DFT results

HSE06 predicts that a (010)-oriented surface of orthorhombic GeO2 [Pna2_1] (O termination above Ge, O and O, from the bulk band edges) has an electron affinity χ of 5.0 eV.
HSE06 predicts that a (011)-oriented surface of monoclinic Ba2TiO4 [P2_1/c] (O termination above O and Ba, from the bulk band edges) has an electron affinity χ of 0.0 eV.
HSE06 predicts that a (101)-oriented surface of tetragonal Mg2SnSiP4 [I-4] (half a plane of P termination above Mg, P and Sn, from the bulk band edges) has an electron affinity χ of 3.0 eV.
HSE06 gives a (110)-oriented surface of orthorhombic La3BiSe6 [Cmc2_1] (Se termination above La, from the bulk band edges) an electron affinity χ of 3.6 eV.
r2SCAN+U gives a (110)-oriented surface of monoclinic Rb2Mn3O4 [C2/c] (Rb termination above O, from the bulk band edges) an electron affinity χ of 0.4 eV.
r2SCAN+U gives a (2-1-14)-oriented surface of trigonal MnInGaF6 [P312] (F termination above MnInGaF4, from the bulk band edges) an electron affinity χ of 3.0 eV.
HSE06 gives a (100)-oriented surface of orthorhombic Ca3Sn2O7 [Cmc2_1] (O termination above Ca, from the bulk band edges) an electron affinity χ of 1.4 eV.
r2SCAN+U gives a (110)-oriented surface of cubic ScCrF6 [Fm-3m] (half a plane of F termination above ScCrF2, from the bulk band edges) an electron affinity χ of 5.6 eV.
HSE06 predicts that a (100)-oriented surface of triclinic CaMgP2O7 [P-1] (O termination above O, from the bulk band edges) has an electron affinity χ of 2.1 eV.
r²SCAN gives a (11-2)-oriented surface of monoclinic Cu3GaAl2Se6 [C2] (3 Cu termination above 3 Se, 3 Cu, 3 Se and 3 Al, from the bulk band edges) an electron affinity χ of 4.0 eV.
HSE06 gives a (001)-oriented surface of orthorhombic BaYAgSe2S [Cmcm] (half a plane of BaAgS termination above Se, from the bulk band edges) an electron affinity χ of 2.6 eV.
r²SCAN gives a (001)-oriented surface of orthorhombic SrV2O6 [Pnma] (O termination above O and VO, from the bulk band edges) an electron affinity χ of 4.4 eV.
r2SCAN+U gives a (100)-oriented surface of pyroxene NaGe2VO6 (half a plane of NaV termination above O, from the bulk band edges) an electron affinity χ of 2.1 eV.
r2SCAN+rVV10 gives a (001)-oriented surface of tetragonal Sr3SnS4 [I4/mmm] (Sr2S2 termination above SrSnS2, from the bulk band edges) an electron affinity χ of 1.9 eV.
r²SCAN gives a (110)-oriented surface of orthorhombic Sr4RhTaO8 [Cmmm] (half a plane of Rh termination above Sr, from the bulk band edges) an electron affinity χ of 1.8 eV.
r²SCAN predicts that a (101)-oriented surface of tetragonal BaSrTi2O6 [P4/mmm] (half a plane of SrO termination above TiO2, from the bulk band edges) has an electron affinity χ of 3.2 eV.
r2SCAN+rVV10 gives a (0001)-oriented surface of CdI2-type ZrSe2 (Se termination above Zr, from the bulk band edges) an electron affinity χ of 5.3 eV. In experiments on ZrSe2 (P-3m1), the electron affinity is 5.02 eV ((001) face, photoemission threshold minus known band gap).
r²SCAN predicts that a (010)-oriented surface of orthorhombic AgInS2 (AgInS2 termination above AgInS2, from the bulk band edges) has an electron affinity χ of 5.0 eV.
r2SCAN+U predicts that a (101)-oriented surface of tetragonal LiCaUF8 [I-4] (F termination above Li, from the bulk band edges) has an electron affinity χ of 6.5 eV.
r²SCAN predicts that a (110)-oriented surface of orthorhombic ZnSiN2 (ZnN termination above Zn, from the bulk band edges) has an electron affinity χ of 2.9 eV.
HSE06 gives a (001)-oriented surface of tetragonal Sr3Ga2O6 [I4/mmm] (O termination above Sr, from the bulk band edges) an electron affinity χ of 2.2 eV.
r²SCAN predicts that a (101)-oriented surface of wakefieldite (YVO4) (Y termination above 2 O, from the bulk band edges) has an electron affinity χ of 2.7 eV.
HSE06 predicts that a (10-14)-oriented surface of rhombohedral AgV(SO4)2 [R-3] (O termination above O and O, from the bulk band edges) has an electron affinity χ of 4.5 eV.
HSE06 gives the (001) surface of Bi3SbSe3 [P21/m] (ending in SbSe over 2 Bi, from the bulk band edges) an electron affinity χ of 4.2 eV.